Simulation summary

HSE06+D3 run on cubic N₈H₃₂ZrTe₃Br₂₄ [#221] finished: computed energy gap including spin-orbit interaction = 2.24 eV, density ρ = 3.57 g cm⁻³, signed distance to the hull of all other phases (positive above) = -5 meV/atom
r2SCAN run on orthorhombic PtMg₂Sc [#63] finished: shear modulus = 30 GPa, Young's modulus = 80 GPa
r2SCAN run on tetragonal Al₄Co₅Mn [#123] (remark: the magnetic order is undecided) finished: largest atom-resolved magnetic moment = 3.16 μB, magnetization = 0.49 T, absolute value of the spin polarization at EF = 41 %, energy by which FM order is favored over the best competing order = 0.0 meV per magnetic atom
HSE06 run on In3GaP4 [I-42m] finished: computed minimum direct band gap = 1.67 eV; vs experiment: In0.75Ga0.25P (P63mc): band gap 1.6 eV (nanostructure, 10 K, photoluminescence assigned to band-to-band emission)
r2SCAN run on monoclinic PtNi₃Si₄ [#6] finished: shear modulus = 93 GPa, Young's modulus = 238 GPa
r2SCAN run on trigonal Al₁₆Ti₁₆Hf₁₅Ca [#164] finished: formation energy per atom = -0.30 eV per atom
r2SCAN run on InGeO2 [R-3m] finished: shear modulus = 52 GPa, Young's modulus = 137 GPa
r2SCAN+rVV10 run on rhombohedral Au₁₇Sr₂ [#166] finished: density ρ = 15.73 g cm⁻³, signed distance to the hull of all other phases (positive above) = 3 meV/atom, cohesion energy = 3.90 eV per atom, D(EF) = 0.21 per eV per atom
r2SCAN run on tetragonal magnesium orthotitanate finished: net magnetization = 0.00 Bohr magnetons per atom
r2SCAN run on cubic iron [#229], no spin finished: density ρ = 9.14 g cm⁻³, cohesion energy = 3.61 eV per atom, D(EF) = 2.646 per eV per atom; vs experiment: Fe (Im-3m): density 7.86 g/cm³ (pure), cohesive energy 415.5 kJ/mol
r2SCAN+rVV10 run on rhombohedral Al₂Mg₃Se₆ [#166] finished: density ρ = 4.01 g cm⁻³, signed distance to the hull of all other phases (positive above) = 14 meV/atom, cohesion energy = 3.90 eV per atom
r2SCAN, of the electrons alone, at long wavelengths run on monoclinic Hf₃Sr₂O₈ [#12] finished: refractive index n = 1.880, linear birefringence = 0.168
r2SCAN run on hexagonal Ti₃C₂As [#194], (0001)-oriented surface finished: workfunction = 5.02 eV
r2SCAN+rVV10 run on monoclinic Bi₂Pd₂Sr [#11] finished: density ρ = 9.48 g cm⁻³, signed distance to the hull of all other phases (positive above) = -15 meV/atom, cohesion energy = 3.80 eV per atom, D(EF) = 0.41 per eV per atom
r2SCAN run on tetragonal scandium tellurate [#136] finished: shear modulus = 96 GPa, Young's modulus = 247 GPa
r2SCAN run on orthorhombic Au₁₃Pd₃ [#38] finished: formation energy per atom = -0.06 eV per atom
r2SCAN run on ThFe4Co [P-6m2], (21-30) surface finished: surface energy = 2.00 J m-2
r2SCAN run on orthorhombic AgPdY [#51] finished: density ρ = 7.82 g cm⁻³, signed distance to the hull of all other phases (positive above) = 87 meV/atom, cohesion energy = 4.25 eV per atom, D(EF) = 0.56 per eV per atom
r2SCAN+rVV10 run on rhombohedral BiLiGe₃Te₅ [#160], neutral V_Ge, Ge-rich finished: energy of formation = 0.32 eV
r2SCAN run on orthorhombic MoScGe [#62], (001)-oriented surface finished: workfunction = 3.80 eV
HSE06 run on Mg3Al14O24 [Cm] finished: computed minimum direct band gap = 6.59 eV
HSE06 run on CdSb-type zinc monoarsenide finished: computed minimum direct band gap = 1.37 eV
r2SCAN run on LiCaN [Pnma] (remark: no self-trapped carrier was found) finished: EST(h⁺) = 0.00 eV
r2SCAN+rVV10 run on orthorhombic Th₅As₄Se [#71], (105)-oriented surface finished: surface energy = 1.04 J m-2
r2SCAN run on monoclinic GeTe₂O₆ [#14] finished: bulk elastic modulus = 39 GPa
r2SCAN+rVV10 run on tetragonal anhydrous zinc sulfate [#82], (112)-oriented surface finished: surface energy = 0.62 J m-2
r2SCAN run on orthorhombic Ni₂LaSi [#63] finished: mean atomic volume = 17.2 Å3/atom; vs experiment: Ni2LaSi (R-3m): volume 17.63 Å³/atom (293 K, diffraction)
r2SCAN run on monoclinic Sc₃SbS [#15] finished: bulk elastic modulus = 75 GPa
the study of doping limits (r2SCAN, against HSE06's band edges) run on scheelite-type lutetium orthovanadate finished: upper limit of the Fermi level under n-type doping, measured down from the CBM = -0.40 eV, p-type Fermi level limit above Ev = 1.22 eV
r2SCAN run on hexagonal SrLiP [#194] finished: mean atomic volume = 22.2 Å3/atom
r2SCAN+rVV10 run on Ba4Hf3S10 [I4/mmm] finished: computed minimum direct band gap = 1.30 eV
HSE06 run on orthorhombic Sn₃Ti₂O₁₀ [#35] finished: computed bandgap energy = 3.59 eV